DFT results

formula, symmetry, system, method, result, experiment
hexagonal Mn3Sn, "P6_3/mmc, No. 194", -, r2SCAN, lattice constant a 5.766 Å; lattice constant c 4.601 Å, "a = 5.67, c = 4.53 Å (diffraction)"
Fe2NiAl3, "P4/mmm, No. 123", -, PBEsol, lattice constant a 2.862 Å; lattice constant c 8.449 Å, -
InAuAs2, "P-1, No. 2", -, PBEsol, lattice constant a 3.694 Å; lattice constant b 4.241 Å; lattice constant c 6.050 Å; density 8.886 g/cm³; mean distance to the nearest neighbour 2.586 Å; mean distance from Au to its 6 nearest neighbours 2.718 Å, -
PtBiSe, "P2_13, No. 198", "W_Bi, 1 out of 8", r2SCAN, lattice constant a 6.495 Å; mean distance from the doped site to its 4 nearest neighbours 2.456 Å; change in volume per atom -0.458 %, -
TiTaNbC3, "P3m1, No. 156", -, r2SCAN, lattice constant a 3.136 Å; lattice constant c 15.34 Å, -
Nb2CN, "P-6m2, No. 187", "Si_C, 1 out of 8", r2SCAN, lattice constant a 3.069 Å; lattice constant c 11.06 Å; mean distance from the doped site to its 6 nearest neighbours 2.374 Å; change in volume per atom 3.178 %, -
NaBaAgSnSe4, "I-4, No. 82", "Ca_Na, 1 out of 4", r2SCAN, lattice constant a 7.495 Å; lattice constant c 8.400 Å; mean distance from the doped site to its 4 nearest neighbours 2.842 Å; change in volume per atom 0.928 %, -
Ga2Se5, I4/m, -, HSE06, lattice constant a 7.438 Å; lattice constant c 6.460 Å; density 4.964 g/cm³; mean distance to the nearest neighbour 2.463 Å; mean distance from Se to its 3 nearest neighbours 2.532 Å, -
NbW2MoS8, "P1, No. 1", -, r2SCAN+D3(BJ), lattice constant a 3.217 Å; lattice constant b 7.105 Å; lattice constant c 9.590 Å, -
PbCd2ZnSe4, "Cm, No. 8", "Cu_Zn, 1 out of 4", r2SCAN, lattice constant a 15.45 Å; lattice constant b 4.254 Å; lattice constant c 8.050 Å; mean distance from the doped site to its 4 nearest neighbours 2.420 Å; change in volume per atom -0.908 %, -
Cu3AsSe4, I-42m, "Sb substituting for Se, 1 in 16", r2SCAN, lattice constant a 5.578 Å; lattice constant c 11.14 Å; mean distance from the doped site to its 4 nearest neighbours 2.550 Å; change in volume per atom 1.158 %, -
ordered ZrIn0.5Al0.5, "I4/mmm, No. 139", -, r2SCAN, lattice constant a 4.358 Å; lattice constant c 8.681 Å; density 6.532 g/cm³; mean distance to the nearest neighbour 3.075 Å; shortest distance between two atoms 3.075 Å, -